[r2SCAN meta-GGA] Mo2ZrCN2 (P3m1), on the lattice of Hf2ZrCN2: resistivity times mean free path, ρλ (along c) = 21.44 10⁻¹⁶ Ω m²
[DFT (PBEsol)] CdZnO2 (P-4m2): density = 6.267 g/cm³, mean distance to the nearest neighbour = 2.061 Å, lattice constant a = 3.375 Å, lattice constant c = 9.758 Å, mean distance from the O site to its 4 nearest neighbours = 2.087 Å
[PBEsol+SOC] Pb2Si (lead silicide) (Fm-3m, No. 225): computed band gap = 0.00 eV
[GFN1-xTB (tight binding)] ordered Ge0.25Si0.75 (P3m1, No. 156), [0001] axis strained by -1.5%, remaining dimensions unchanged: mean electron mass = 0.30 electron masses
[DFT (PBE)] Au (Im-3m): density of states within about 0.4 eV of the Fermi level = 0.285 states/eV per atom
[DFT (PBE)] Ti2RuCu intermetallic (P4/mmm, No. 123): density of states within about 0.2 eV of the Fermi level = 1.001 states/eV per atom, mean Fermi velocity = 2.477 10⁵ m/s
[WC] WC-type MoC: volume = 10.2 Å³ per atom
[DFT (PBEsol)] CdCSe3 (R-3c, No. 167) (remark: doubtful): mean electronic relative permittivity = 11.91, long-wavelength refractive index (mean over directions) = 3.451
[DFT (PBEsol)] HfSiC2 (P3m1, No. 156), +1.6% biaxial strain parallel to (0001): lattice constant a = 3.419 Å, lattice constant c = 5.220 Å, density = 7.248 g/cm³, mean distance to the nearest neighbour = 1.951 Å, shortest distance from C to its first shell of neighbours = 1.845 Å, longest distance from C to its first shell of neighbours = 2.233 Å
[PBE+D2] antifluorite Rb2Te (Fm-3m, No. 225): volume = 50.2 Å³ per atom
[PBEsol+D3(BJ)] rock-salt NaBr (Fm-3m), at 2 GPa: volume = 23.0 Å³ per atom [lab value: NaBr (Fm-3m) at ambient pressure: volume 26.65 Å³/atom (305 K, diffraction)]
[DFT-LDA] galena (PbS) (Fm-3m, No. 225): longitudinal speed of sound in a polycrystal = 3.741 km/s, transverse speed of sound in a polycrystal = 2.089 km/s, elastic Debye temperature = 236.6 K [lab value: longitudinal speed of sound 4080 m/s (cubic, 298 K), transverse speed of sound 1900 m/s (300 K, ultrasonic pulse-echo), Debye temperature 227 K (cubic, single crystal)]